Simulation summary

DFT-r2SCAN predicts that monoclinic K2VO6As (C2, No. 5) has an elastic shear modulus of 13 GPa and a Young's modulus of 36 GPa. r2SCAN+rVV10 predicts that orthorhombic RuThSe3 (Pnma, No. 62) has an elastic shear modulus of 46 GPa and a Young's modulus of 121 GPa. r2SCAN+rVV10 gives rhombohedral Pb3Tl4Se5 (R-3m, No. 166) an elastic shear modulus of 15 GPa and a Young's modulus of 39 GPa. DFT-PBE predicts that β-ZrSi (Cmcm) has an elastic shear modulus of 93 GPa and a Young's modulus of 229 GPa. DFT-r2SCAN predicts that Ti9Be4B8Te3 (P-62m) has an elastic shear modulus of 146 GPa and a Young's modulus of 338 GPa. r2SCAN+U gives layered LiCoO2 (R-3m) an elastic shear modulus of 105 GPa and a Young's modulus of 260 GPa. In the lab, it shows a shear modulus of 80 GPa (pulse-echo ultrasound) and a Young's modulus of 198 GPa (pulse-echo ultrasound). DFT-r2SCAN gives rhombohedral silicon(IV) oxide (R-3, No. 148) an elastic shear modulus of 12 GPa and a Young's modulus of 27 GPa. Experiment gives SiO2 (amorphous) a Young's modulus of 70 GPa (bulk). Experiment gives SiO2 (amorphous, vitreous) a shear modulus of 31 GPa (298 K). DFT-r2SCAN predicts that monoclinic TiZrTe4 (P2/m, No. 10) has an elastic shear modulus of 14.9 GPa and a Young's modulus of 36 GPa. DFT-r2SCAN gives CeTh (P4/nmm) (no spin) an elastic shear modulus of 35 GPa and a Young's modulus of 84 GPa. DFT-r2SCAN gives cubic ReCrCa2O6 (Fm-3m, No. 225) an elastic shear modulus of 87 GPa and a Young's modulus of 228 GPa. DFT-r2SCAN predicts that CaAl2O4 (Cmcm) has an elastic shear modulus of 122 GPa and a Young's modulus of 304 GPa. DFT-r2SCAN predicts that tetragonal PdRhFe2 (I4/mmm, No. 139) has an elastic shear modulus of 67 GPa and a Young's modulus of 181 GPa.